Benchmark for aluminate sodalite Cd4Al6O12S

### Lattice constant a
| source | value | notes |
|---|---|---|
| r2SCAN | 8.842 Å | calculated |
| PBE | 8.943 Å | calculated |
| experiment | 8.82 Å | powder |